Simulation summary

Cd1 N6 in P2_1/c; HSE06+D3(BJ); calculated bandgap: 4.2 eV
Al5 Ti1 W2 in P4/mmm, uniaxially strained by -0.5% along [110]; PBEsol+DMFT; calculated bandgap: 0.0 eV
Tl2TaSCl5 in I4mm; LAK; calculated bandgap: 2.7 eV
B2 N4 P1 Sc3 in I-4m2; DFT-HSE06; calculated bandgap: 1.3 eV
α-PbO in P4/nmm, uniaxially strained by -2% along [100]; rVV10; calculated bandgap: 1.2 eV [experiment: unstrained PbO (P4/nmm): band gap 1.94 eV (300 K, optical absorption)]
F8 Hf1 Sn2 in C2/m; DSH; calculated bandgap: 6.7 eV
Mg1 O6 P2 in P-31m; HSE12; calculated bandgap: 9.1 eV
Kr in Fm-3m; SCAN+rVV10; calculated bandgap: 8.0 eV [experiment: Kr (solid, Fm-3m): band gap 11.7 eV (20 K, optical absorption)]